Computed values

With PBEsol, we obtain for rock-salt calcium monotelluride [Fm3̄m] a V/N of 31.3 Å3/atom. As measured, it has a volume of 31.93 Å³/atom (diffraction).